Compound & Symmetry & Case & Method & Volume [Å^3/atom] & lab value \\
\hline
Ba2LuO3F & P4/nmm & - & SOGGA & 17.5 & - \\
tetragonal ordered Hg0.5Zn0.5Se & P-4m2, tetragonal & under 4.5 GPa pressure & r2SCAN meta-GGA & 24.3 & - \\
monoclinic ordered Mg0.75Zn0.25O & C2/m, monoclinic & - & DFT (PBEsol) & 9.4 & - \\
trigonal thallium cadmium rhodium chloride (TlCdRhCl6) & P312, trigonal & - & r2SCAN meta-GGA & 28.5 & - \\
monoclinic intermetallic SrAu2ZnAl2 & C2/m, monoclinic & - & PET-OMat-S (machine-learned potential) & 21.2 & - \\
tetragonal intermetallic Nb2Ga & I4/mmm, tetragonal & - & r2SCAN-L & 17.2 & - \\
trigonal Al3PSb2 & P3m1, trigonal & +0.8% strain applied along the [0001] axis & DFT (PBEsol) & 26.3 & - \\
rhombohedral SbSeBr & R3m, rhombohedral & - & PET-OMat-S+D3(BJ) (machine-learned potential) & 29.8 & - \\
chalcopyrite GaAs0.5Sb0.5 & - & - & r2SCAN meta-GGA & 25.6 & - \\
tetragonal barium lanthanum cobalt sulfide (BaLaCoS4) & I4mm, tetragonal & - & DFT (PBEsol) & 21.6 & - \\
orthorhombic zinc titanium oxide (Zn2TiO4) & Imma, orthorhombic & - & PBEsol+U & 10.9 & Zn2TiO4 (P4322): volume = 10.81 Å³/atom (diffraction) \\
rhombohedral lead cadmium tin telluride (Pb2CdSnTe4) & R3m, rhombohedral & +2% strain applied along the [0001] axis & SevenNet-l3i5 (machine-learned potential) & 33.3 & - \\